We ran DFT-PBE on tetragonal AgNi2Ca in No. 141 and found that its volume per atom is 18.1 Å³ per atom. We ran DFT-r2SCAN on Li2CrNiO4 in Imma and found that its magnetic moment per atom is 0.50 μB per atom. We ran r2SCAN+SOC on trigonal Sn4C9Si3 in No. 156 ((0001) biaxial strain, ε∥ = +2.4%, ε⊥ = 0) and found that its average DOS within approximately ±0.4 eV of the Fermi level is 0.147 states/eV per atom. We ran MACE-MPA-0 (machine-learned potential) on tetragonal Zr2CP in No. 123 and found that its Hill shear modulus is 106.1 GPa, its aggregate Young's modulus Y (VRH) is 258.9 GPa, its elastic modulus C11 is 290.7 GPa, its elastic modulus C12 is 129.3 GPa, its elastic modulus C13 is 45.20 GPa and its elastic modulus C33 is 369.1 GPa. We ran GW (G₀W₀@PBE) on hexagonal MoSSe in No. 186 (remark: doubtful) and found that its calculated bandgap is 0.98 eV. In experiments on MoSSe (Janus 1H monolayer, P3m1), the optical gap is 1.75 eV (monolayer, 77 K, photoluminescence). When NbN in P63mc is calculated with SCAN (remark: doubtful: it includes the strain energy of another functional's geometry), the enthalpy of formation is -0.91 eV per atom. As measured, NbN (phase not stated) has a formation enthalpy of -59 kcal/mol (298 K). When rhombohedral Nb2LiAgO6 in No. 146 (with the lattice vectors of NaLiNb2O6) is calculated with DFT-PBE (remark: doubtful), the electron band mass is 1.79 m_0. When beta-Sn3N4 (uniaxial strain ε = -1.5% along [0001]) is calculated with DFT-PBE, the E_strain is 2.502 meV atom⁻¹ and the uniaxial tensile stress (negative in compression) is -3.169 GPa. When monoclinic Mn3Nb3Li4Te2O16 in No. 8 (+2.4% [010] uniaxial strain, lateral dimensions fixed) is calculated with DFT-PBE (remark: not the ground state), the electron band mass is 2.20 m_0. When rhombohedral Al10MoNb in No. 148 (uniaxial strain ε = -1% along [0001]) is calculated with DFT-PBE, the average DOS within approximately ±0.4 eV of the Fermi level is 0.215 states/eV per atom. We ran PET-MAD-S 1.6 (machine-learned potential) on tetragonal SnTiSr2O6 in No. 87 (-0.5% biaxial strain parallel to (001)) and found that its E_strain is 0.594 meV atom⁻¹ and its average in-plane normal stress (+ tensile, − compressive) is -1.516 GPa. When β-Sn ((001) biaxial strain, ε∥ = +2%, ε⊥ = 0) is calculated with PET-OMat-S (machine-learned potential), the E_strain is 8.076 meV atom⁻¹ and the average in-plane normal stress (+ tensile, − compressive) is 2.155 GPa.